Simulation summary

formula & symmetry & system & method & remark & result & experiment \\
\hline
moissanite-6H (silicon carbide) & - & relaxed from P63mc polymorph 1 & PBEsol & - & cell length a 3.084 angstrom; c-axis lattice parameter 15.13 angstrom; mass density 3.204 g cm⁻³; average nearest-neighbour interatomic distance 1.889 angstrom; shortest Si nearest-neighbor distance 1.888 angstrom & a = 3.08, c = 15.11 Å (α, hexagonal, 300 K), density 3.21 g/cm³ (6H, calculated from cell, X-ray) \\
PbAl2TiO6 & I-42m, #121 & - & MACE-MPA-0 (machine-learned potential) & - & minimum optical phonon frequency ω_min at the Γ point (imaginary modes negative) -308.9 cm⁻¹ & - \\
ordered In0.5Al0.5P0.5Sb0.5 & P3m1, #156 & lattice parameters set to GaAlPSb values & MACE-MPA-0 (machine-learned potential) & without LO-TO splitting & ω_max(Γ) 411 cm⁻¹ & - \\
titanium monosilicide (TiSi) & P4/nmm, #129 & - & LDA & - & V/N 14.5 A^3/atom & - \\
ordered Cd0.5Zn0.5 & P-6m2, #187 & - & PBEsol & - & cell length a 2.858 angstrom; c-axis lattice parameter 5.059 angstrom; mass density 8.248 g cm⁻³; average nearest-neighbour interatomic distance 2.858 angstrom & - \\
Zr3Nb3C4 & P3m1, #156 & - & PBEsol & - & formation energy per atom -0.57 eV/atom & - \\
ordered Ga0.5Al0.5N & R3m, #160 & - & WC & - & calculated bandgap 2.65 eV & - \\
C11b TaNi2 & - & at a pressure of 10 GPa & PBEsol & doubtful: differences from other cells or methods may come from unequal k-meshes, smearings or other settings & minimum optical phonon frequency ω_min at the Γ point (imaginary modes negative) 189.3 cm⁻¹ & - \\
Ba2BiTaO6 & R-3 & -1.6% biaxial strain in the (0001) plane & r2SCAN & - & m_h* (harmonic average over directions) 0.393 m0; energy difference ΔE with respect to the unstrained lattice 5.892 meV/atom; average in-plane stress (tensile positive) -3.712 GPa & - \\
PtNiSi2 & Pmn21 & -0.8% biaxial strain in the (001) plane & LDA & - & cell length a 3.458 angstrom; unit cell dimension b 5.276 angstrom; c-axis lattice parameter 5.773 angstrom; mass density 9.774 g cm⁻³; average nearest-neighbour interatomic distance 2.328 angstrom; smallest first-neighbour distance of silicon 2.324 angstrom & - \\
anatase TiO2 & I41/amd & -1% biaxial strain in the (001) plane & PBEsol & - & cell length a 3.736 angstrom; c-axis lattice parameter 9.718 angstrom; mass density 3.912 g cm⁻³; average nearest-neighbour interatomic distance 1.917 angstrom; smallest first-neighbour distance of oxygen 1.917 angstrom; longest O–X distance (X = first-shell neighbor) 1.996 angstrom & unstrained TiO2 (anatase, I41/amd): a = 3.785, c = 9.513 Å (powder, diffraction database), density 3.9 g/cm³ \\
NiSi2 & Fm-3m & - & PBEsol & - & V/N 13.1 A^3/atom & volume 13.17 Å³/atom (diffraction) \\
TaNbSe8 & P422 & - & r2SCAN & doubtful: it includes the strain energy of another functional's geometry & formation energy per atom -0.57 eV/atom & - \\
InSc2BN4 & Cm & - & RPBE & - & electron band mass 0.20 m0 & - \\
mercury thiogallate (HgGa2S4) & I-4, #82 & lattice parameters set to HgGa2Se4 values & PBE & - & calculated bandgap 1.13 eV & HgGa2S4 (I-4): band gap 3.0 eV (extrapolated to 0 K, by photoluminescence excitation, on a single crystal) \\
SrHfSb2Te2 & P4mm & -2.25% biaxial strain in the (100) plane, other dimensions held & r2SCAN0 & - & calculated bandgap 0.00 eV & - \\